{"compound": "Ni2InSb", "space_group": "Pmm2", "system": "at 4 GPa", "method": "r²SCAN", "cell volume per atom [Å3/atom]": 16}
{"compound": "NbF5 (niobium(V) fluoride)", "space_group": "#87", "method": "PBE+D3(BJ)", "cell volume per atom [Å3/atom]": 15, "experiment": "NbF5 (C2/m): volume 14.72 Å³/atom (diffraction)"}
{"compound": "B2 NiMn", "space_group": "#221", "system": "+1% biaxial strain in the (001) plane", "method": "MEAM (force field)", "cell volume per atom [Å3/atom]": 12, "experiment": "unstrained NiMn (Pm-3m): volume 13.23 Å³/atom (diffraction)"}
{"compound": "Ag2Te (silver(I) telluride)", "space_group": "#139", "method": "r²SCAN", "cell volume per atom [Å3/atom]": 25, "experiment": "Ag2Te (P21/c): volume 22.61 Å³/atom (diffraction)"}
{"compound": "CsCl-type lithium auride", "space_group": "#221", "method": "PBE", "cell volume per atom [Å3/atom]": 15}
{"compound": "intermetallic Ti3NbCo8", "space_group": "#115", "system": "-1% uniaxial strain along [110]", "method": "PET-OMat-S (machine-learned potential)", "cell volume per atom [Å3/atom]": 12}
{"compound": "Co3Ni2Si10", "space_group": "Immm", "system": "+2% biaxial strain in the (001) plane", "method": "MACE-MPA-0 (machine-learned potential)", "cell volume per atom [Å3/atom]": 13}
{"compound": "anti-Ruddlesden–Popper Ca4Bi2O", "system": "+1.5% uniaxial strain along [001]", "method": "PBEsol", "cell volume per atom [Å3/atom]": 26}